First-principles data

Within r2SCAN+rVV10, trigonal NbReSTe3 (P3m1) is found to have a volume of 24.3 A^3/atom. Within MACE-MPA-0 (machine-learned potential), Y2HfTiO7 (Cm) (at 10 GPa) is found to have a volume of 12.0 A^3/atom. orthorhombic ordered WS0.5Se1.5 (Pmn2_1) was studied in PET-OMat-S+D3(BJ) (machine-learned potential), where its volume equals 19.4 A^3/atom. Within PET-OMAD-S (machine-learned potential), tetragonal disodium acetylide (I4_1/acd) ((001) in-plane biaxial strain of +1.5%) is found to have a volume of 18.0 A^3/atom. In experiments on unstrained NaC (I41/acd), the volume is 18.01 Å³/atom (diffraction). Within GGA-PBEsol, rhombohedral Rb2CdSeSO6 (R3m) is found to have a volume of 16.4 A^3/atom. Within r²SCAN, Sn2SO5 (C2/m) is found to have a volume of 14.6 A^3/atom. Within rigid-ion Morse (force field), monoclinic MgZn2O3 (Cm) is found to have a volume of 11.8 A^3/atom. monoclinic ordered Cd0.625Hg0.375Te (Pm) (Pm-ordered, unlike-pair fraction 50%) was studied in LDA, where its volume equals 33.3 A^3/atom.